Formula & Symmetry & System & Theory & Remark & Maximum zone-center phonon frequency (no LO-TO splitting) [cm^-1] & measured \\
\hline
TiWN & #156 & - & MACE-MPA-0 (machine-learned potential) & without LO-TO splitting & 370 & - \\
InAlSb2 & P-4m2 & - & PET-OMAD-S (machine-learned potential) & without LO-TO splitting & 303 & - \\
calcium cyanamide & #166 & - & GGA-PBEsol & without LO-TO splitting & 2074 & highest zone-centre phonon 2031 cm⁻¹ (powder, IR absorption) \\
CaMg2Sb2 & #164 & 2 GPa & GGA-PBEsol & without LO-TO splitting & 254 & - \\
ScInN2 & R-3m & - & MACE-MPA-0 (machine-learned potential) & without LO-TO splitting & 495 & - \\
LiMgPtSn & #216 & - & PET-OMAD-S (machine-learned potential) & without LO-TO splitting & 340 & - \\
L12 LaTl3 & #221 & - & GGA-PBEsol & without LO-TO splitting & 114 & - \\
In2AlP2As & #119 & - & PET-OMAD-S (machine-learned potential) & without LO-TO splitting & 393 & - \\